FeNi2O3 in P-3m1 / vdW-DF-C09 (remark: not the ground state) / total magnetic moment per atom: 1.13 μB per atom
NbSSe in P-3m1 / GFN1-xTB (tight binding) / density of states within about 0.4 eV of the Fermi energy: 1.032 states/eV per atom / energy relative to the P3m1 ordering: -2.543 meV atom⁻¹
Ge3Si3N8 in Pm, -0.75% biaxial strain in the (001) plane / SCAN (remark: doubtful) / hole effective mass (harmonic mean over directions): 1.441 m0
wurtzite InAs, biaxially strained by +0.5% in the (11-20) plane / PET-OMat-S (machine-learned potential) / lowest zone-center optical phonon frequency (negative if imaginary): 41.28 cm^-1
NaAgH2O2 in P2_12_12, ε_[100] = +3%, uniaxial / PBE (remark: doubtful) / hole effective mass (harmonic mean over directions): 1.604 m0
cubic SrTiO3 in Pm-3m, biaxially strained by +0.8% in the (001) plane / SevenNet-l3i5 (machine-learned potential) / volume: 12.4 A^3/atom; vs lab value: unstrained SrTiO3 (Pm-3m): volume = 11.85 Å³/atom (diffraction)
NbMnGe in P-62m / PBE (remark: doubtful: it includes the strain energy of another functional's geometry) / E_form: -0.28 eV atom⁻¹
ordered Hf1.5Zr1.5O in C2, biaxially strained by +1% in the (001) plane / PBEsol / density of states within about 0.2 eV of the Fermi energy: 0.653 states/eV per atom / E_strained − E_unstrained: 2.761 meV atom⁻¹ / average in-plane stress (σxx + σyy)/2 (tensile > 0): 2.720 GPa
ordered Pd2Ge0.75Si0.25 in Pmm2 / LAK / density of states within about 0.4 eV of the Fermi energy: 0.408 states/eV per atom
ordered Sc0.5In0.5N in P3m1, biaxially strained by +1.5% in the (0001) plane / PBEsol / calculated electronic band gap: 1.28 eV
CdCl2 in R-3m, biaxially strained by -1.5% in the (0001) plane / r2SCAN+D3(BJ) (remark: without LO-TO splitting) / ω_max(Γ): 238 cm^-1
Sr2PbO4 in Pbam, -0.75% uniaxial strain along [100] / PBEsol / E_strained − E_unstrained: 0.474 meV atom⁻¹ / applied uniaxial stress (σ > 0 for tension): -1.141 GPa